HSE06 run on Cs2RbLuCl6 (space group Fm-3m) finished: calculated minimum direct band gap = 6.46 eV, bandgap calculated with spin–orbit coupling (SOC) = 6.44 eV
HSE06 run on trigonal Cs3Cd2GeCl9 (space group P-3m1) finished: calculated minimum direct band gap = 3.59 eV, bandgap calculated with spin–orbit coupling (SOC) = 2.48 eV
r2SCAN+rVV10 run on orthorhombic BaSnS2 (barium tin sulfide) (space group Pmn2_1) finished: calculated minimum direct band gap = 1.05 eV, bandgap calculated with spin–orbit coupling (SOC) = 1.03 eV; vs expt.: BaSnS2 (monoclinic, P21/c): band gap 2.4 eV
HSE06 run on triclinic MnH10As4O16 (space group P-1) finished: calculated minimum direct band gap = 3.87 eV
GW (G0W0 from r2SCAN) run on BaMgH4 (space group Cmcm) finished: calculated minimum direct band gap = 4.68 eV, Z_VBM = 0.78, quasiparticle renormalization factor Z at the CBM = 0.82, bandgap calculated with spin–orbit coupling (SOC) = 4.35 eV, calculated smallest direct gap including spin–orbit coupling (SOC) = 4.69 eV
r2SCAN run on triclinic GaPO2S2 (space group P1) finished: calculated minimum direct band gap = 3.90 eV
HSE06 run on triclinic AgGaIBr3 (space group P1) finished: calculated minimum direct band gap = 3.76 eV, bandgap calculated with spin–orbit coupling (SOC) = 3.59 eV, calculated smallest direct gap including spin–orbit coupling (SOC) = 3.59 eV
HSE06 run on trigonal Rb3NaBe2H8 (rubidium sodium beryllium hydride) (space group P-3m1) finished: calculated minimum direct band gap = 5.83 eV, bandgap calculated with spin–orbit coupling (SOC) = 5.47 eV
r2SCAN run on hexagonal SrHgRuO5 (strontium mercury ruthenium oxide) (space group P6_3/m) finished: calculated minimum direct band gap = 1.07 eV, bandgap calculated with spin–orbit coupling (SOC) = 1.05 eV
HSE06 run on tetragonal Rb2Sc2As2O (space group I4/mmm) finished: calculated minimum direct band gap = 0.84 eV, bandgap calculated with spin–orbit coupling (SOC) = 0.72 eV, calculated smallest direct gap including spin–orbit coupling (SOC) = 0.74 eV
HSE06 run on Cs2SnS14 (space group P21/c) finished: calculated minimum direct band gap = 2.43 eV, bandgap calculated with spin–orbit coupling (SOC) = 2.43 eV, calculated smallest direct gap including spin–orbit coupling (SOC) = 2.43 eV; vs expt.: band gap 2.44 eV
HSE06 run on monoclinic Tl2Hg3Se4 (thallium mercury selenide) (space group C2/c) finished: calculated minimum direct band gap = 1.91 eV, bandgap calculated with spin–orbit coupling (SOC) = 1.75 eV, calculated smallest direct gap including spin–orbit coupling (SOC) = 1.86 eV; vs expt.: optical gap 1.57 eV (at an unstated temperature)